Calculated properties

Q: What does DFT-PBEsol give for Ru2TaMg (Fm-3m)?
A: The DOS within ~0.2 eV of E_F is 0.743 states/eV per atom, the average v_F is 4.130 10⁵ m/s, the polarization-averaged intraband plasma energy is 5.005 eV and the orientation-averaged ρλ product is 9.102 10⁻¹⁶ Ω m².

Task: estimate the DFT-PBEsol result for C49 TiSi2 (Cmcm).
Answer: DOS within ~0.2 eV of E_F 0.263 states/eV per atom

Task: estimate the r2SCAN+rVV10 result for TiS (P6_3/mmc) (-1.2% [1-100] uniaxial strain).
Answer: DOS within ~0.2 eV of E_F 0.568 states/eV per atom, average v_F 2.751 10⁵ m/s, E_strain 0.897 meV per atom and uniaxial stress (tension positive) -1.831 GPa

Q: What does HISS give for YLaGeSe (R3m)?
A: The DOS within ~0.2 eV of E_F is 0.103 states/eV per atom.

Task: estimate the vdW-DF3-opt1 result for body-centered tetragonal In.
Answer: DOS within ~0.2 eV of E_F 0.455 states/eV per atom and average v_F 14.60 10⁵ m/s

Q: What does AM05 give for GaZnHf4 (I422)?
A: The DOS within ~0.2 eV of E_F is 0.863 states/eV per atom.

Q: What does WC give for Cd2AgBO4 (I-42m)?
A: The DOS within ~0.2 eV of E_F is 0.107 states/eV per atom.

Q: What does DFT-r2SCAN give for Sb4GaP4As (Imm2)?
A: The DOS within ~0.2 eV of E_F is 0.309 states/eV per atom.

Task: estimate the DFT-r2SCAN result for Zr2Si (I4/mcm).
Answer: DOS within ~0.2 eV of E_F 0.442 states/eV per atom

Task: estimate the TASK result for Ir4MnEr (F-43m) (constrained to the ErMnCo4 lattice).
Answer: DOS within ~0.2 eV of E_F 0.755 states/eV per atom, spin polarisation in the vicinity of the Fermi level -18.01 % and largest atomic spin magnetic moment 4.184 μB

Task: estimate the DFT (LDA) result for AgAu (R-3m).
Answer: DOS within ~0.2 eV of E_F 0.267 states/eV per atom, average v_F 13.57 10⁵ m/s, polarization-averaged intraband plasma energy 8.807 eV, bare in-plane plasma frequency ω_p,ab 8.985 eV, Drude ħω_p (c-axis component) 8.440 eV and orientation-averaged ρλ product 8.756 10⁻¹⁶ Ω m²
Measurements on Au0.5Ag0.5 (alloy, Fm-3m) find a plasma energy of 9.02 eV (film, Drude term of a Drude plus two-critical-point model).

Q: What does DFT (LDA) give for ZnBa2 (I4/mcm)?
A: The DOS within ~0.2 eV of E_F is 1.094 states/eV per atom.